Crystal & Space group & Case & Method & Remark & Ionization energy [eV] & experiment \\
\hline
zinc-blende HgSe & F-43m & (110) surface, 8.7 Å film & hybrid DFT (HSE06) & - & 5.81 & HgSe (F-43m): ionisation energy = 5.8 eV (photoelectric threshold) \\
1T-PtSSe & - & atomically thin sheet, 2 layers thick & PBE+D3(BJ) & doubtful & 5.70 & - \\
beta-germanium(IV) nitride (0001) surface & P6_3/m, hexagonal & 4.6 Å thick film & DFT (PBE) & - & 5.92 & - \\
GaAlO3 & R3c & (11-20) surface, 7.3 Å film & PBE+D3(BJ) & - & 7.14 & - \\
orthorhombic Sc3Al2N5 (010) surface & Immm, orthorhombic & 4.4 Å thick film & WC & - & 3.70 & - \\
rutile stannic oxide (100) surface & P4_2/mnm, tetragonal & 7.2 Å thick film & DFT (PBE) & - & 7.98 & SnO2 (rutile, P42/mnm): ionisation energy = 8.5 eV \\
tetragonal Li2PbGeS4 (100) surface & I-42m, tetragonal & 16.2 Å thick film & DFT (r2SCAN) & - & 6.48 & - \\
rhombohedral MgSnSSe (11-20) surface & R3m, rhombohedral & 3.9 Å thick film & HSEsol & - & 5.71 & - \\
InGaSSe & - & atomically thin sheet & DFT (PBE) & - & 5.91 & - \\
trigonal Sn2GeSe6 & P-31m, trigonal & atomically thin sheet, 1-layer & PBE+D3(BJ) & - & 5.82 & - \\
tetragonal lithium hydroxide (LiOH) & P4/nmm, tetragonal & atomically thin sheet, 2 layers thick & r²SCAN+D3(BJ) & - & 5.31 & - \\
2H-WTe2 & P63/mmc & sheet, 3 layers & optB88-vdW & - & 4.81 & - \\
sphalerite zinc telluride (110) surface & - & 8.6 Å thick film & hybrid DFT (HSE06) & - & 5.69 & ionisation energy = 5.76 eV ((110) face) \\
Cd2SeTe & P3m1 & (11-20) surface, 8.9 Å film & PBE0@PBE & - & 6.42 & - \\
monoclinic Ga2Al3Sb5 (100) surface & C2, monoclinic & 9.7 Å thick film & r²SCAN+rVV10 & - & 4.72 & - \\
3R-MoS2 & R3m & sheet, 5 layers & RPBE & doubtful & 4.92 & MoS2 (2H monolayer, P63/mmc): ionisation energy = 6.02 eV (monolayer, UPS) \\